1. Mo3Rh2Co (P-6m2), at 4 GPa: GGA-PBEsol lowest zone-center optical phonon frequency (negative if imaginary) 76.05 cm^-1
2. Ag2CdPbTe4 (I-42m, #121): SevenNet-l3i5 (machine-learned potential) bulk elastic modulus 29 GPa
3. NaLi2AuI4 (I-42m): DFT-LDA E_form -1.1 eV atom⁻¹
4. CsIF6 (cesium hexafluoroiodate(V)) (R-3, #148), (10-10) biaxial strain, ε = -2%: HSE calculated E_g (direct) 5.269 eV
5. GaNi2Pd (P4/mmm, #123), (110) in-plane biaxial strain of +1.6%, no out-of-plane cell relaxation: PET-OMat-S (machine-learned potential) lowest zone-center optical phonon frequency (negative if imaginary) 104.7 cm^-1
6. MgSn2Y (P4/mmm, #123): DFT-LDA electronic DOS in a window of about ±0.2 eV centered on the Fermi energy 0.463 states/eV per atom, mean Fermi speed 6.858 10⁵ m/s, VRH shear modulus G 28.10 GPa, Young's modulus E in the Hill approximation 73.87 GPa, elastic stiffness coefficient c11 87.44 GPa, elastic stiffness coefficient c12 56.36 GPa
7. NbSc2Se8Ta (C2, #5): HSE (remark: doubtful) calculated E_g 0.3 eV
8. PtTi2V (P4/mmm, #123): OFR2 E_form -0.5 eV atom⁻¹
9. BeCu2SnSeS3 (P1): PET-MAD-S 1.6 (machine-learned potential) V/N 19 A^3/atom
10. K2Mg2PSb (P4mm, #99): MGGAC calculated E_g (direct) 2.338 eV
11. AgAlTe2 (I-42d): GGA-PBEsol (remark: doubtful) direction-averaged optical dielectric constant 9.122, mean long-wavelength refractive index 3.020
12. stannite CdCu2GeTe4: DFT-LDA V/N 28 A^3/atom
13. Al3La2Sn (Pmm2, #25): SevenNet-0 (machine-learned potential) E_form -0.6 eV atom⁻¹
14. S3SeSn2Zn2 (Cm, #8): WC calculated E_g 0.8 eV
15. Ga2Te5 (digallium pentatelluride) (I4/m, #87), under +3.6% shear between [001] and [110]: GGA-PBEsol calculated E_g (direct) 0.763 eV; vs measured: Ga2Te5 (I4/m): smallest direct gap 1.36 eV (film, optical absorption corrected for scattering)
16. Ag2Ba2CoO2Se2 (I4/mmm, #139): rVV10 net magnetic moment μ 0.3 μB per atom